formula  symmetry  expt.  functional  compression modulus [GPa]
epsilon-FeSi  P213, No. 198  bulk modulus = 178 GPa (X-ray diffraction in a diamond anvil cell)  DFT (PBEsol)  240